DFT results

When TaPO<sub>5</sub> [No. 129] is calculated with PBEsol, the volume is 11.9 Å³ per atom. As measured, TaPO5 (P21/c) has a volume of 14.08 Å³/atom (diffraction).